First-principles data

MgCdZn₂S₄ (I4̄2m) | vdW-DF2 | electron band mass: 0.17 m_e
Mn2As (P4/nmm) | r2SCAN | net magnetization: 2.47 Bohr magnetons per atom
CaZrIr₂ (P4/mmm) | MACE-MPA-0 (machine-learned potential) | E_form: -0.63 eV/atom
LaSbO₄ (C2/c), on the lattice of LaBiO4 | r2SCAN (remark: without LO-TO splitting) | highest-frequency Γ mode without LO–TO splitting: 676 cm⁻¹
InGaAl₂P₄ (P3m1) | r2SCAN | crystallographic density Dx: 3.464 g/cm³ | mean nearest-neighbour distance: 2.390 angstrom | cell parameter a: 3.931 angstrom | c: 12.98 angstrom | mean P-site bond distance (CN = 4): 2.418 angstrom
wolframite-type MgWO₄ | LDA | V/N: 10.6 Å³/atom [observed: volume 11.00 Å³/atom (diffraction)]
CaTlO₆I (P312) | r2SCAN | V/N: 14.1 Å³/atom
BaSr₂H₃O₃Br₃ (R3) | PBEsol | electron band mass: 0.33 m_e